[r2SCAN] tetragonal ReW3 (P4/mmm): V/N = 15.7 Å³ per atom
[PBE] cubic ZnTe (zinc telluride) (F-43m), +3% biaxial strain parallel to (001): V/N = 30.6 Å³ per atom; vs observed: unstrained ZnTe (F-43m): volume 28.08 Å³/atom (diffraction)
[PBEsol] RuNiAl2 (P4/mmm): V/N = 12.5 Å³ per atom
[EAM (force field)] cubic AgNiCu2 (F-43m), pressure: 10 GPa: V/N = 12.7 Å³ per atom